Computed values

PET-MAD-S 1.6 (machine-learned potential) gives RbLiTeI6 [P312] a volume per atom of 47 Å3/atom.
r2SCAN predicts that spinel trigermanium tetranitride (uniaxial strain ∥ [111]: -1.5%) has a volume per atom of 10 Å3/atom.
PBEsol gives Al4La4SeS [No. 12] a volume per atom of 25 Å3/atom.
HSE06 gives Pt3Ta [No. 221] a volume per atom of 16 Å3/atom. In the lab, Pt3Ta (Pmmn) shows a volume of 15.39 Å³/atom (diffraction).
r2SCAN predicts that Al4PAs3 [R3m] (at 2 GPa) has a volume per atom of 22 Å3/atom.
r²SCAN+D3(BJ) gives AlZn2AuY4 [No. 166] a volume per atom of 23 Å3/atom.
AM05 predicts that PtCo3 [No. 221] has a volume per atom of 12 Å3/atom.
r²SCAN+D3(BJ) gives Mg2OS [No. 59] (under biaxial strain of -0.8% in the (001) plane) a volume per atom of 13 Å3/atom.
HSE06 gives AlGaMg6 [No. 38] a volume per atom of 21 Å3/atom.
MACE-MPA-0 (machine-learned potential) predicts that cubic Na3Sb [Fm-3m] (-0.5% uniaxial strain along [001]) has a volume per atom of 26 Å3/atom. In experiments on unstrained Na3Sb (P63/mmc), the volume is 29.48 Å³/atom (diffraction).
PBEsol gives Ag2P2O7 [No. 12] a volume per atom of 13 Å3/atom.
HSE06+D3(BJ) predicts that Zr2VSe6 [No. 162] has a volume per atom of 22 Å3/atom.
PBEsol gives Ba2Ag5LaSe5S [Cm] (+0.5% biaxial strain in the (010) plane) a volume per atom of 25 Å3/atom.
r2SCAN gives Hg2CdZnSeTe3 [No. 25] a volume per atom of 32 Å3/atom.
PET-OMat-S (machine-learned potential) gives B2 MnNi [No. 221] a volume per atom of 12 Å3/atom. In experiments on MnNi (Pm-3m), the volume is 13.23 Å³/atom (diffraction).
r²SCAN+rVV10 gives Co4IrNb [No. 216] a volume per atom of 12 Å3/atom.
LDA predicts that ZrP2O6F2 [No. 164] (under biaxial strain of +3% in the (0001) plane) has a volume per atom of 13 Å3/atom.
GFN1-xTB (tight binding) predicts that SnSi3 [No. 51] (uniaxial strain ∥ [001]: -2%) has a volume per atom of 24 Å3/atom.
PET-OMat-S (machine-learned potential) predicts that Zn2MgS3 [No. 119] (under an applied pressure of 2 GPa) has a volume per atom of 21 Å3/atom.
PET-OMAD-S (machine-learned potential) predicts that IrLiRb2F6 [No. 225] has a volume per atom of 14 Å3/atom.
HSE06+D3(BJ) predicts that Ga7AlS8 [P3m1] (-1% uniaxial strain along [11-20]) has a volume per atom of 21 Å3/atom.
mBEEF gives CuPtBa2Sb2 [No. 187] a volume per atom of 29 Å3/atom.
PBEsol gives Al4SnSb2Te [I-42m] a volume per atom of 30 Å3/atom.
PBEsol predicts that WYN3 [No. 6] has a volume per atom of 15 Å3/atom.
PBEsol predicts that Ag8Cr [No. 139] has a volume per atom of 17 Å3/atom.
HSE06+D3(BJ) predicts that Ga6In2Se7S [No. 156] (under biaxial strain of +0.5% in the (0001) plane) has a volume per atom of 25 Å3/atom.
PET-OMat-S (machine-learned potential) predicts that Ru2AgCu3 [Amm2] (at 1.5 GPa) has a volume per atom of 14 Å3/atom.
r2SCAN predicts that Ca2STe [R3m] has a volume per atom of 37 Å3/atom.
PET-MAD-S 1.6 (machine-learned potential) predicts that NbGaMg4O8 [No. 216] has a volume per atom of 11 Å3/atom.
r2SCAN gives ScNi4Au [F-43m] (+1.2% uniaxial strain along [111]) a volume per atom of 13 Å3/atom.
PET-OMat-S (machine-learned potential) predicts that Bi2FeBa3O9 [No. 164] has a volume per atom of 16 Å3/atom.
r2SCAN gives FrTlIBr [P2/m] a volume per atom of 49 Å3/atom.